Calculated properties

In the lab, Ga0.25Al0.75N (alloy, P63mc) shows a band gap of 5.2 eV (film, doped, 295 K, photoluminescence). When ordered Ga$_{0.25}$Al$_{0.75}$N (space group #38) is calculated with HSE06, the calculated bandgap energy is 4.42 eV. We ran HSE06 on TaW$_2$Mo (space group #71) (at 4 gigapascals) and found that its calculated bandgap energy is 0.00 eV. We ran r2SCAN+rVV10 on Ag$_3$NO$_3$S (space group #161) and found that its calculated bandgap energy is 1.79 eV. In experiments on Ag0.5Ga0.5Ge0.5Se2 (alloy, I-42d), the band gap is 2.01 eV (UV-Vis diffuse reflectance). When AgGaGeSe4 (space group I-4) is calculated with r2SCAN, the calculated bandgap energy is 1.61 eV. We ran HSE06 on Ti$_2$PtCuAl$_2$ (space group #187) and found that its calculated bandgap energy is 0.00 eV. When ordered Mg$_{0.125}$Cd$_{0.875}$O (space group #156) is calculated with r2SCAN, the calculated bandgap energy is 0.51 eV. We ran HSE06 on PdNi$_2$Zn$_3$ (space group #123) and found that its calculated bandgap energy is 0.00 eV. Experimentally, unstrained Ta2O5 (phase not stated) has a band gap of 4.2 eV (300 K). We ran HISS+SOC on Ta$_2$O$_5$ (space group #12) (+1% equibiaxial strain in (100)) and found that its calculated bandgap energy is 5.47 eV.